Computed values

WMoO4 (space group Cm) by PBEsol+U (remark: doubtful) → CBM effective mass 0.61 m₀
TaMnIrAl (space group F-43m), (110) surface, 6.4 Å film by SevenNet-l3i5 (machine-learned potential) → γ_surf 1.71 J m-2
BaCd2P2 (space group P-3m1), neutral P vacancy, 30-atom cell by PBE0 → computed widest gap in the density of states around E_F 0.979 eV, computed E_LUMO − E_HOMO 0.074 eV, total spin moment per cell 0.991 Bohr magnetons, max. atomic spin moment m_s 0.052 Bohr magnetons [observed: undoped BaCd2P2 (P-3m1): band gap 1.51 eV (extrapolated with Varshni's formula, for 0 K, by photoluminescence)]
L11 NiCu (space group #166), (11-20) slab, slab thickness = 3.7 Å by EAM (force field) → γ_surf 1.90 J m-2
CoNiAl2 intermetallic (space group #26), (010) slab, slab thickness = 14.8 Å by r²SCAN → work function 4.37 eV
ordered Sn0.5Si0.5O2 (space group #4) by GGA-PBEsol → lattice parameter along the a axis 5.258 Å, b lattice parameter 8.876 Å, lattice constant c 5.300 Å
YScTa2O8 (space group P1) by HSE06 → computed band-gap energy 4.82 eV
rhombohedral Ca3SiO5 (space group R3m), N substituting for O (site 6 of 9), 1 in 15 by LDA (remark: doubtful: it includes the strain energy of another functional's geometry) → substitution energy E_sub 5.74 eV
GST124 (space group #166), neutral Te_i, 28-atom simulation cell by GGA-PBE → density of electronic states g(E) within roughly 0.4 eV on either side of the Fermi level 0.475 states/eV per atom
wurtzite AlP (space group P63mc) by PET-OMAD-S (machine-learned potential) → V/N 20.5 A^3/atom
Sr2LaIn (space group Fm-3m) by PBE+D3(BJ)+SOC (remark: doubtful: it includes the strain energy of another functional's geometry) → formation enthalpy 0.03 eV/atom
In3As2Sb (space group #119), (100) slab, slab thickness = 8.9 Å by GGA-PBEsol → valence band maximum below the vacuum level 4.70 eV
germanium, P_Ge, P doping level: 3.12% by GFN1-xTB (tight binding) → computed E_LUMO − E_HOMO 0.000 eV
Ga6Se3TeS2, ultrathin sheet by PW91 (remark: doubtful: it includes the strain energy of another functional's geometry) → mixing energy relative to isostructural Ga2SeS and Ga2SeTe sheets -10.29 meV/atom
ordered Sn0.5Ge0.5 (space group #216) by PET-OMAD-S (machine-learned potential) → V/N 28.5 A^3/atom
VW2CN2 (space group #38), (010) slab, slab thickness = 7.1 Å by r2SCAN+rVV10 → work function 4.66 eV
IrCo2Ni2Al5 intermetallic (space group #160) by SevenNet-l3i5 (machine-learned potential) → formation enthalpy -0.72 eV/atom
RbTlTe (space group Pnma), (010) surface, 10.2 Å film by BLYP+D3(BJ) (remark: doubtful: it includes the strain energy of another functional's geometry) → γ_surf 0.41 J m-2
gold(III) oxide (space group #43), (010) slab, slab thickness = 12.8 Å by GGA-PBEsol → valence band maximum below the vacuum level 6.53 eV
L21 NbNi2Al by r²SCAN → formation enthalpy -0.46 eV/atom
ordered Ba1.5Sr0.5Bi (space group #71) by GGA-PBEsol → V/N 41.9 A^3/atom
TaCo2Al intermetallic (space group #123) by GGA-PBEsol → C33 325.2 GPa, C44 125.0 GPa, Poisson's ratio (Hill) 0.303
HfSnS2Se2 (space group #10), ultrathin sheet, 1-layer by PBE+D3(BJ) → mean nearest-neighbour (NN) spacing 2.606 Å, thickness d from the bottommost to the topmost atom 3.298 Å, lattice parameter along the a axis 3.661 Å, b lattice parameter 6.501 Å
CuAu-ordered In0.5Ga0.5Sb (space group #115) by PET-MAD-S 1.6 (machine-learned potential) → V/N 31.9 A^3/atom
TaSSe (space group #160), ultrathin sheet, 1-layer by PBE+D3(BJ) → mean nearest-neighbour (NN) spacing 2.514 Å, thickness d from the bottommost to the topmost atom 3.247 Å, lattice parameter along the a axis 3.374 Å
Au3In (space group Pmmn), (100) surface, 7.1 Å film by r²SCAN → density of electronic states g(E) within roughly 0.2 eV on either side of the Fermi level 0.415 states/eV per atom
aluminum indium gallium arsenide (Al5In3Ga4As12) (space group #1) by PET-OMat-S (machine-learned potential) → Hill-averaged shear modulus G_H 34.23 GPa, Hill-averaged Young's modulus 86.11 GPa, highest zone-center phonon frequency of the computed cell 351.6 cm⁻¹, mixing energy relative to In2GaAs3 and Al2GaAs3 in the Cm structure 5.215 meV/atom
LaSiGeTaO8 (space group #119) by r²SCAN (remark: doubtful) → orientationally averaged effective hole mass (harmonic average) 0.997 m₀
GaAlAsSb (space group R3m), (11-20) surface, 10.5 Å film by HSE06 → valence band maximum below the vacuum level 5.24 eV
ruthenium, (0001) slab, slab thickness = 4.2 Å by GGA-PBE (remark: doubtful: it includes the strain energy of another functional's geometry) → γ_surf 2.58 J m-2
Mg3Cd3Zn6Se8S4 (space group #8) by GGA-PBE → orientationally averaged effective hole mass (harmonic average) 0.410 m₀
PtAs2 (space group P-3m1), neutral Pt vacancy, 27-atom cell by LDA → density of electronic states g(E) within roughly 0.4 eV on either side of the Fermi level 0.381 states/eV per atom